PrTlMo2O8 (P4/nnc): theory against experiment

Lattice constant c: experiment: 9.553 Å (single crystal, X-ray diffraction) | calculated: PBEsol 9.539 Å
Lattice constant a: experiment: 6.317 Å (single crystal, X-ray diffraction) | calculated: PBEsol 6.223 Å